First-principles data

Task: estimate the DFT (PBEsol) result for ilmenite-type MgGeO3 (R-3) (-3% uniaxial strain along [0001]).
Answer: calculated smallest direct gap 3.931 eV
In the lab, unstrained MgGeO3 (Pbca) shows an optical gap of 5.68 eV (polycrystal, 295 K, diffuse reflectance).

Task: estimate the r2SCAN+D3(BJ) result for HfSnS₄ (R3m).
Answer: calculated smallest direct gap 1.057 eV

Q: What does HSE06 hybrid DFT give for SnCdS₂ (C2/m)?
A: The calculated smallest direct gap is 1.144 eV.

Q: What does HSE06 hybrid DFT give for MgCN2 (P63/mmc) (-2.4% uniaxial strain along [1-100])?
A: The calculated smallest direct gap is 5.314 eV, the energy relative to the unstrained cell is 2.913 meV/atom and the uniaxial stress, positive in tension is -3.373 GPa.

Task: estimate the PBEsol+U result for Zn₂CdS₂Te (P3m1).
Answer: calculated smallest direct gap 0.243 eV

Q: What does HLE16 give for NiAs-type barium monoxide?
A: The calculated smallest direct gap is 3.866 eV.
When BaO (NaCl type, Fm-3m) is measured, the smallest direct gap is 3.98 eV (single crystal, 2 K, direct gap at X point).

Task: estimate the r2SCAN meta-GGA result for MgAg2SnSe3Te (Cm).
Answer: calculated smallest direct gap 0.356 eV

Q: What does r2SCAN+D3(BJ) give for NiO2 (P63mc) (+1.5% biaxial strain in the (0001) plane)?
A: The calculated smallest direct gap is 1.465 eV.

Task: estimate the r2SCAN meta-GGA result for RbCsH₄N₂ (Pm) (-1.5% isotropic strain within the (001) plane).
Answer: calculated smallest direct gap 2.529 eV

Task: estimate the rSCAN result for MgCaSeS (Amm2) (-3.6% uniaxial deformation along [010], cell otherwise fixed).
Answer: calculated smallest direct gap 3.104 eV

Q: What does r2SCAN+SOC give for AlPS2Se2 (P1)?
A: The calculated smallest direct gap is 2.385 eV.

Q: What does CAM-B3LYP give for Cd₂MgS₃ (P3m1)?
A: The calculated smallest direct gap is 5.166 eV.